Simulation summary

With DFT (r2SCAN), we obtain for NbSr₂Li₃N₄ [C2/c, no. 15] a formation energy from the elements of -1.02 eV per atom.
Calculations on rhombohedral Bi2Te3 [R-3m] with rev-vdW-DF2 yield a formation energy from the elements of -0.21 eV per atom. In the lab, Bi2Te3 (R-3m) shows a formation enthalpy of -79.21 kJ/mol (powder, 298 K, EMF of concentration cells).